{"formula": "hexagonal CaCo2Mg9", "sg": "#191", "case": "+1.6% axial strain in the [1-100] direction", "xc": "GGA-PBE", "cell volume per atom [Å³/atom]": 23}
{"formula": "HfTi2", "sg": "C2/m", "xc": "PET-OMat-S (machine-learned potential)", "cell volume per atom [Å³/atom]": 19}
{"formula": "cubic C7Ge", "sg": "#215", "case": "+0.5% biaxial strain parallel to (001)", "xc": "GFN1-xTB (tight binding)", "cell volume per atom [Å³/atom]": 7}
{"formula": "orthorhombic LiCH3O3", "sg": "#33", "case": "P = 2 GPa", "xc": "PET-OMat-S+D3(BJ) (machine-learned potential)", "cell volume per atom [Å³/atom]": 9}
{"formula": "Li5Cl4Br", "sg": "Immm", "case": "at 10 GPa", "xc": "PET-OMAD-S (machine-learned potential)", "cell volume per atom [Å³/atom]": 14}
{"formula": "InSb", "xc": "GGA-PBE", "cell volume per atom [Å³/atom]": 37, "observed": "volume = 33.98 Å³/atom (diffraction)"}
{"formula": "tetragonal LaS2", "sg": "#129", "xc": "GGA-PBEsol", "cell volume per atom [Å³/atom]": 22, "observed": "LaS2 (Pnma): volume = 22.93 Å³/atom (diffraction)"}
{"formula": "tetragonal Hf2O8SiTi", "sg": "#119", "xc": "r²SCAN", "cell volume per atom [Å³/atom]": 11}